Calculated properties

Zn2TaN3 (Cmc2_1, #36)
functional: r2SCAN
V/N: 12.6 Å³/atom

Na4Be4AsP3 (I4mm, #107), 3 GPa
functional: r²SCAN+D4
V/N: 15.2 Å³/atom

iridium dinitride (P2_1/c, #14), uniaxial [100] strain of -0.75%
functional: B3LYP+SOC
V/N: 9.3 Å³/atom

Si3Sb4 (Fd-3m, #227)
functional: PBEsol+D3(BJ)
V/N: 24.8 Å³/atom

Ti2TaWN2 (P4mm, #99)
functional: TM
V/N: 12.3 Å³/atom

MnV2O4 (Fd-3m, #227)
functional: PBEsol
remark: not the ground state
V/N: 10.6 Å³/atom
measured: volume 11.04 Å³/atom (diffraction)

BaMn2As2O (P4/mmm, #123)
functional: PBEsol
V/N: 17.5 Å³/atom

ordered GaP0.2Sb0.8 (Cm, #8)
functional: PET-OMAD-S (machine-learned potential)
V/N: 26.6 Å³/atom

Sc2PO (R-3m)
functional: PBEsol
V/N: 14.2 Å³/atom

Sc2Zr2O7 (Fd-3m, #227)
functional: r2SCAN
V/N: 12.1 Å³/atom

Au3VSe4 (P-43m, #215)
functional: WC
V/N: 26.8 Å³/atom

NbV2Si6 (C222, #21)
functional: r2SCAN
V/N: 13.2 Å³/atom

Ta3Nb4 (I4/mmm, #139), under biaxial strain of -1.6% in the (001) plane
functional: MS-B86bl
V/N: 17.6 Å³/atom

calcium metaniobate (C2/m, #12)
functional: PET-MAD-S 1.6 (machine-learned potential)
V/N: 13.7 Å³/atom
measured: CaNb2O6 (Pbcn): volume 12.41 Å³/atom (diffraction)

ordered Sn0.25Ge1.75Pb (P3m1, #156)
functional: WC
V/N: 30.2 Å³/atom

Hf2MoAl3 (R-3m)
functional: AM05
V/N: 17.2 Å³/atom